Simulation summary

rev-vdW-DF2 predicts that HfO3 (Cmcm) has a cell volume per atom of 12 Å3/atom.
r2SCAN+SOC gives Sn2La2ZnMg (#71) a cell volume per atom of 28 Å3/atom.
PBEsol gives Ruddlesden-Popper SnSr2O4 (#139) (pressure: 6 GPa) a cell volume per atom of 14 Å3/atom.
In experiments on C6H8O4 (P-1), the volume is 9.30 Å³/atom (150 K, diffraction). HSE06+D3 predicts that C6H8O4 (#2) has a cell volume per atom of 9 Å3/atom.